Simulation summary

When a two-dimensional structure of HfSnS2Se2 (in-plane ε_xx = ε_yy = +1.5%) is calculated with DFT (PBE), the density of electronic states g(E) within roughly 0.2 eV on either side of the Fermi level is 0.142 states/eV per atom, the strain energy E_s is 3.972 meV/atom and the average in-plane stress σ_2D (+ tensile, − compressive) is 1.011 N/m. When Ge3Si5 [No. 38] (ε_biax = +1.5% in the (001) plane) is calculated with GW (G₀W₀@PBE), the theoretical band-gap energy is 0.7 eV. When 1T-TiSe2 [No. 164] (+2% equibiaxial strain in (0001), other strain components zero) is calculated with DFT-LDA (remark: doubtful: the average over energy may be far from the value at the Fermi level itself, and can even change the other way), the density of electronic states g(E) within roughly 0.2 eV on either side of the Fermi level is 0.343 states/eV per atom. In experiments on AgI (F-43m), the volume is 34.31 Å³/atom (diffraction). We ran PET-OMAD-S (machine-learned potential) on γ-AgI and found that its atomic volume is 34 Å³ per atom.